| crystal | space group | theory | volume [Å³ per atom] | measured |
|---|---|---|---|---|
| orthorhombic ordered Al<sub>0.5</sub>Ga<sub>0.5</sub>As<sub>0.75</sub>Sb<sub>0.25</sub> | Pmm2 | PBEsol | 24 | - |
| orthorhombic Si<sub>2</sub>N<sub>2</sub>O | Cmc2<sub>1</sub> | PBE | 12 | volume 11.70 Å³/atom (diffraction) |
| orthorhombic Sr<sub>3</sub>BaHF<sub>7</sub> | Amm2 | SevenNet-0 (machine-learned potential) | 18 | - |
| orthorhombic ordered Mg<sub>0.5</sub>Zn<sub>0.5</sub>S<sub>0.5</sub>Se<sub>0.5</sub> | I2<sub>1</sub>2<sub>1</sub>2<sub>1</sub> | PBEsol | 22 | - |